{"compound": "1T-vanadium diselenide", "method": "r2SCAN+rVV10", "unit-cell edge length a [Å]": 3.407, "c [Å]": 6.127, "observed": "a = 3.358, c = 6.101 Å (1T polytype, 300 K, powder X-ray diffraction)"}
{"compound": "CsGeB3O7", "space_group": "Pna21", "method": "r2SCAN+rVV10", "unit-cell edge length a [Å]": 9.524, "unit-cell parameter b [Å]": 9.652, "c [Å]": 6.988, "observed": "a = 9.542, b = 9.823, c = 7.009 Å (293 K, diffraction, on the paper's own axes)"}
{"compound": "vacancy-ordered double perovskite cesium tellurium iodide", "method": "PBEsol", "unit-cell edge length a [Å]": 11.605, "observed": "a = 11.7 Å (K2PtCl6 type, X-ray powder diffraction)"}
{"compound": "zinc monoarsenide (ZnAs)", "space_group": "Pbca", "method": "vdW-DF3-opt2", "unit-cell edge length a [Å]": 5.716, "unit-cell parameter b [Å]": 7.261, "c [Å]": 7.565, "observed": "a = 5.661, b = 7.277, c = 7.56 Å (100 K, diffraction, on the paper's own axes)"}
{"compound": "Ti3SiC2", "space_group": "P63/mmc", "method": "PBE+D3", "unit-cell edge length a [Å]": 3.037, "c [Å]": 17.528, "observed": "a = 3.067, c = 17.671 Å (312 MAX phase)"}
{"compound": "δ-niobium nitride", "method": "PBEsol", "unit-cell edge length a [Å]": 4.380, "observed": "a = 4.42 Å (rock salt)"}
{"compound": "palladium(II) selenide (PdSe)", "space_group": "P42/mbc", "method": "vdW-DF3-opt2", "unit-cell edge length a [Å]": 11.691, "c [Å]": 7.053, "observed": "a = 11.565, c = 6.998 Å (153 K, diffraction)"}
{"compound": "Nd3Ni13B2", "space_group": "P6/mmm", "method": "BEEF-vdW", "unit-cell edge length a [Å]": 5.066, "c [Å]": 11.023, "observed": "a = 5.005, c = 10.904 Å (diffraction)"}
{"compound": "titanium dibromide (TiBr2)", "space_group": "P-3m1", "method": "vdW-DF3-opt2", "unit-cell edge length a [Å]": 3.583, "c [Å]": 6.452, "observed": "a = 3.629, c = 6.492 Å (CdI2 type)"}
{"compound": "Co2FeSi", "space_group": "Fm-3m", "method": "PBE+D3", "unit-cell edge length a [Å]": 5.566, "observed": "a = 5.64 Å (298 K)"}
{"compound": "c-zirconium(IV) nitride", "space_group": "I-43d", "method": "LDA", "unit-cell edge length a [Å]": 6.657, "observed": "a = 6.74 Å (cubic (c-Zr3N4))"}
{"compound": "chalcopyrite silver gallium selenide", "method": "PBE+D3", "unit-cell edge length a [Å]": 5.980, "c [Å]": 11.033, "observed": "a = 5.992, c = 10.886 Å (chalcopyrite)"}
{"compound": "MgNi3C", "space_group": "Pm-3m", "method": "BEEF-vdW", "unit-cell edge length a [Å]": 3.840, "observed": "a = 3.81 Å (powder)"}
{"compound": "K2AgIn3Se6", "space_group": "C2/c", "method": "PBE", "unit-cell edge length a [Å]": 11.916, "unit-cell parameter b [Å]": 11.900, "c [Å]": 21.767, "beta [deg]": 98.23}
{"compound": "Ba6Al4(B6O13)(B6O14)(BO3)2", "space_group": "P-1", "method": "r2SCAN+D3", "unit-cell edge length a [Å]": 7.002, "unit-cell parameter b [Å]": 13.858, "c [Å]": 14.710, "α [deg]": 86.45, "beta [deg]": 89.04, "unit cell angle ∠(a, b) [deg]": 83.32}
{"compound": "smithsonite (ZnCO3)", "space_group": "R-3c", "method": "r2SCAN", "unit-cell edge length a [Å]": 4.652, "c [Å]": 14.968, "observed": "a = 4.66, c = 14.99 Å (smithsonite)"}